mBJ predicts that Ta2O5 (space group No. 55) (+1% uniaxial strain along [100]) has a CBM effective mass of 0.83 mₑ. evGW0@r2SCAN predicts that Pb2SeTe (space group P3m1) has a computed direct gap Eg,dir of 1.484 eV. Measurements on PbSe0.5Te0.5 (alloy, Fm-3m) find a band gap of 0.3 eV (300 K, optical gap). MACE-MPA-0 (machine-learned potential) predicts that IrGa2Al6 (space group P-62m) has a Voigt–Reuss–Hill shear modulus of 24.28 GPa, a VRH-averaged elastic modulus E of 67.11 GPa, a C11 of 139.5 GPa, a C12 of 82.79 GPa, a C13 of 79.63 GPa and a C33 of 103.5 GPa. r2SCAN gives LaPt2GeSb (space group No. 129) a computed VBM–CBM gap of 0.00 eV. MS2 predicts that Ta5Au7 (space group No. 12) has an electronic density of states near the Fermi level (within about 0.4 eV) of 0.697 states/eV per atom. PBEsol gives MgCd3Se4 (space group No. 11) an E_form of -0.65 eV atom⁻¹. HSE06 predicts that beta1-Cu3Al (space group No. 225) (+1% uniaxial strain along [111]) has an electronic density of states near the Fermi level (within about 0.2 eV) of 0.212 states/eV per atom and an avg. Fermi velocity vF of 14.87 10⁵ m/s. r2SCAN predicts that Nb2Ni2Zn3 (space group No. 12) (-2% uniaxial strain along [010]) has an electronic density of states near the Fermi level (within about 0.2 eV) of 0.637 states/eV per atom, a ΔE vs. the undeformed cell of 2.059 meV atom⁻¹ and a uniaxial normal stress (compression negative) of -2.186 GPa. LDA predicts that KMg4Bi3 (space group No. 123) has a directional harmonic mean hole mass ⟨1/mh*⟩⁻¹ of 0.361 mₑ. MS1 gives hcp Mn (space group P63/mmc) (at 10 GPa, started as hcp) (remark: doubtful) an avg. Fermi velocity vF of 3.161 10⁵ m/s. rVV10 predicts that C10H10Br2N2Pd (space group No. 12) has an atomic volume of 11.8 Å3/atom. PBEsol gives B4NP2As (space group No. 156) (at 2.5 GPa) an atomic volume of 10.5 Å3/atom. PET-OMat-S (machine-learned potential) gives Ti2Mn2VFeAl2 (space group No. 115) (remark: without LO-TO splitting) an ω_max(Γ) of 354 cm-1. r2SCAN gives Al5N2PAs2 (space group No. 44) a D_calc of 3.475 g/cm³, an average nearest-neighbor distance of 2.090 angstrom, an a-axis length of 3.585 angstrom, a b-axis length of 18.59 angstrom, a c of 4.929 angstrom and a mean distance between the Al site and its first-shell neighbors of 2.113 angstrom. PET-MAD-S 1.6 (machine-learned potential) gives Hg4ZnSeTe4 (space group No. 8) a K0 of 42 GPa. SOGGA predicts that ZnVO3 (space group No. 15) (spins ferromagnetic) has a magnetic moment of 0.20 Bohr magnetons per atom. PET-OMat-S (machine-learned potential) gives CsMnFeO6 (space group No. 162) (remark: not the ground state) a K0 of 41 GPa. PBEsol predicts that MgHg2Zn3Te6 (space group No. 8) has an a-axis length of 23.12 angstrom, a b-axis length of 4.422 angstrom, a c of 7.275 angstrom, a D_calc of 6.195 g/cm³, an average nearest-neighbor distance of 2.687 angstrom and a conventional unit cell angle β of 90.18 degrees. LDA gives MnIrO4 (space group No. 10) (+2% biaxial strain in the (100) plane) a computed VBM–CBM gap of 0.00 eV. HSE06+D3 gives SbNS2F6 (space group No. 12) (at 1 GPa) (remark: doubtful: two programs disagree under rev-vdW-DF2) a b-axis length of 6.537 angstrom, a smallest first-neighbour distance of nitrogen of 1.472 angstrom, a largest N–ligand distance in the first coordination shell of 1.472 angstrom and a relative change in volume ΔV/V0 of -6.720 %. Measurements on SbNS2F6 (C2/m) find a = 9.74, b = 6.644, c = 5.334 Å (single crystal, 183.2 K, single-crystal X-ray diffraction, on the paper's own axes). rev-vdW-DF2 gives OBr2 (space group No. 141) (at 0.5 GPa) an electronic density of states near the Fermi level (within about 0.4 eV) of 0.495 states/eV per atom. LDA predicts that NaAg2AlF6 (space group No. 225) (remark: doubtful) has a directional harmonic mean hole mass ⟨1/mh*⟩⁻¹ of 3.550 mₑ. PBEsol predicts that CaCr7O12 (space group No. 204) has a D_calc of 5.109 g/cm³, an average nearest-neighbor distance of 1.959 angstrom, an a-axis length of 7.290 angstrom and a mean distance between the Cr site and its first-shell neighbors of 1.932 angstrom. r2SCAN predicts that BSb (space group P42/mnm) has an a-axis length of 6.426 angstrom, a c of 3.710 angstrom, a D_calc of 5.748 g/cm³ and an average nearest-neighbor distance of 2.256 angstrom. SCAN gives YCoIn5 (space group No. 123) (+2.4% uniaxial strain along [001], other dimensions held) a computed VBM–CBM gap of 0.00 eV. r2SCAN+D3(BJ) predicts that Al2B3N4As (space group No. 44) has a computed VBM–CBM gap of 0.00 eV. r2SCAN+rVV10 gives ScS (space group P63/mmc) an electronic density of states near the Fermi level (within about 0.2 eV) of 0.530 states/eV per atom, an avg. Fermi velocity vF of 4.400 10⁵ m/s, a Voigt–Reuss–Hill shear modulus of 70.59 GPa, a VRH-averaged elastic modulus E of 173.8 GPa, a C11 of 175.8 GPa and a C12 of 52.46 GPa. MACE-MPA-0 (machine-learned potential) gives Sc2Ir3Sn2 (space group No. 160) an atomic volume of 18.6 Å3/atom. r2SCAN gives TaW3Cu2 (space group Cmmm) (+3% uniaxial strain along [010], other dimensions held) an electronic density of states near the Fermi level (within about 0.2 eV) of 0.702 states/eV per atom and a uniaxial normal stress (compression negative) of 10.33 GPa. PBEsol gives CrRu6Sn (space group No. 123) an electronic density of states near the Fermi level (within about 0.2 eV) of 1.294 states/eV per atom. HSE06+BSE gives BaMgNH (space group No. 186) a median ħω of optical transitions of 4.714 eV. rev-vdW-DF2 gives H5NCl2 (space group No. 44) (+1.8% shear strain between [010] and [001]) a computed direct gap Eg,dir of 5.301 eV.